compound, space group, case, functional, remark, density of states within about 0.2 eV of the Fermi level [states/eV per atom], mean Fermi velocity [10⁵ m/s], spin polarisation near the Fermi level [%], largest spin moment on one atom [μB], energy relative to the unstrained cell [meV/atom], "mean in-plane stress, positive in tension [GPa]", experimental value
Mn3Pt, Pm-3m, "+3% (110) biaxial strain, out-of-plane dimension fixed", GGA-PBEsol, doubtful, 0.641, 3.684, -14.86, 2.730, -127.1, 5.231, "Mn3Pt (Pm-3m): ordered moment 3 μB (for Mn, give or take 0.3, at 77 K, by neutron diffraction, on a powder)"